DFT results

Formula, Symmetry, System, Functional, Remark, Result, experiment
AuSb2U, P4/nmm, +1% biaxial strain in the (001) plane, HSEsol, -, net moment 0.00 μB/atom, "unstrained AuSb2U (P4/nmm): saturation moment per atom = 0.2 μB (1.9 K, spontaneous magnetization)"
Fe2Ni, Immm, -, MACE-MPA-0 (machine-learned potential), -, shear modulus (Hill average) 59.17 GPa; Young's modulus (Hill average) 156.3 GPa; Poisson's ratio (Hill average) 0.321; longitudinal speed of sound in a polycrystal 5.232 km/s; transverse speed of sound in a polycrystal 2.688 km/s; elastic Debye temperature 396.9 K, "Fe2Ni (alloy, Fm-3m): Debye temperature = 372.7 K (from elastic constants, from ultrasonic elastic constants at 298 K)"
RhS2Tl, R3m, -, r2SCAN, -, bulk modulus 72 GPa, -
La2O9SiTi2, C2/m, -, SCAN, doubtful: it includes the strain energy of another functional's geometry, energy of formation -3.62 eV/atom, -
AuIn5La, P4/mmm, -, r2SCAN, -, volume 25.6 Å³/atom, -
Al6Co5Ru, Cmmm, -, PET-OMat-S (machine-learned potential), -, volume 11.9 Å³/atom, -
ordered Ba0.5Sr0.5CoO3, P-6m2, -, PBEsol, -, density of states within about 0.2 eV of the Fermi level 0.465 states/eV per atom; spin polarisation near the Fermi level -95.66 %; largest spin moment on one atom 0.791 μB; energy relative to the P4/mmm structure -137.4 meV/atom, -
quaternary Heusler MnFeCoGa, F-43m, +1.5% biaxial strain in the (001) plane, PBEsol, -, "density of states within about 0.2 eV of the Fermi level 0.951 states/eV per atom; mean Fermi velocity 1.096 10⁵ m/s; spin polarisation near the Fermi level 90.39 %; largest spin moment on one atom 2.436 μB; energy relative to the unstrained cell 1.084 meV/atom; mean in-plane stress, positive in tension 2.032 GPa", -
PbBi2Te2Se2, P2/m, +3% uniaxial strain along [100], r2SCAN+rVV10, -, calculated smallest direct gap 0.573 eV, -
Cu2InO2Se2Y, P4mm, -, r2SCAN, -, calculated band gap 0.00 eV, -
Al2CdO4, Imma, -, PBEsol, -, hole mass (harmonic mean over directions) 1.117 m_e, -
Ca2O6RuSc, C2/m, -, PBEsol, -, energy of formation -2.58 eV/atom, -